Simulation summary

compound; space group; case; method; remark; result; measured
TiTeSe2S2; P-1, No. 2; +3.6% biaxial strain in the (100) plane, other dimensions held; HSE03; -; calculated minimum direct band gap 0.573 eV; -
Cd3HgS4; Cmmm, No. 65; -; DFT (r2SCAN); -; calculated minimum direct band gap 0.295 eV; -
ScGaAl2N4; Cmmm, No. 65; +1.5% uniaxial strain along [100]; hybrid DFT (HSE06); -; "calculated minimum direct band gap 3.540 eV; strain energy 2.576 meV per atom; uniaxial stress (tension positive) 5.788 GPa"; -
RbK2Br3; P-3m1; -; r2SCANh; -; calculated minimum direct band gap 5.540 eV; -
4H-carborundum; -; +4.5% shear strain between [0001] and [1-100]; RS-DDH; -; calculated minimum direct band gap 4.368 eV; unstrained SiC (3C, F-43m): smallest direct gap 6.0 eV (298 K)
AuPO4 (gold(III) phosphate); C2/c, No. 15; -; r2SCANh; -; calculated minimum direct band gap 3.084 eV; -
SrIn2P2; R-3m, No. 166; -; PBEsol+D3(BJ); -; calculated minimum direct band gap 0.410 eV; -
Zn4Se3Te; P3m1; -; revPBE0; -; calculated minimum direct band gap 2.262 eV; -
KNaTeBr6; P312, No. 149; +0.5% uniaxial strain along [11-20]; B3PW91; -; calculated minimum direct band gap 3.725 eV; -
anatase TiO2; I41/amd; -0.8% uniaxial strain along [001]; hybrid DFT (HSE06); -; "calculated minimum direct band gap 4.006 eV; strain energy 0.328 meV per atom; uniaxial stress (tension positive) -1.079 GPa"; unstrained TiO2 (anatase, I41/amd): smallest direct gap 3.5 eV
Ga7AlSb8; R3m; -; r2SCANh; -; calculated minimum direct band gap 0.881 eV; -
moganite (SiO2); C2/c; +1% biaxial strain in the (010) plane; DFT (PBEsol); -; calculated minimum direct band gap 5.854 eV; unstrained SiO2 (P42/mnm): optical gap 8.75 eV (single crystal, 290 K, optical absorption threshold)
Ba4N2FBr; R-3m, No. 166; -; DFT (PBEsol); -; calculated minimum direct band gap 0.912 eV; -
Cu2AlBSe4; I-4, No. 82; -; DD-r2SCANH; -; calculated minimum direct band gap 2.745 eV; -
Pb5SSe2Te2; R-3m; -; GW (G₀W₀@r2SCAN); -; calculated minimum direct band gap 0.829 eV; -
W2Se3Te; P3m1, No. 156; +1.5% biaxial strain in the (0001) plane; DFT (LDA); -; calculated minimum direct band gap 1.042 eV; -
GaAlB2N4; R3m; +2% biaxial strain in the (0001) plane, other dimensions held; DFT (LDA); -; calculated minimum direct band gap 3.719 eV; -
Rb2PdH2; I4/mmm; -; DFT (PBEsol); -; calculated minimum direct band gap 1.186 eV; -
TaMnCoAl; F-43m; at 4.5 GPa; GW (G₀W₀@HSE06); -; calculated minimum direct band gap 0.887 eV; -
Ti2Pd2GeSi; R3m; +2.4% biaxial strain in the (0001) plane; mBJ; -; calculated minimum direct band gap 1.139 eV; -
Al2SiS; I-42d, No. 122; +2% uniaxial strain along [100]; DFT (r2SCAN); -; calculated minimum direct band gap 1.753 eV; -
In3Al3Sb2As4; P3m1, No. 156; -3% biaxial strain in the (11-20) plane; DSH; -; calculated minimum direct band gap 1.040 eV; -
Ba2MgP2; Cmc21, No. 36; -; AK13; -; calculated minimum direct band gap 2.304 eV; -
Ca4Cu4SbAs3; I4mm, No. 107; -; hybrid DFT (HSE06); doubtful; calculated minimum direct band gap 0.309 eV; -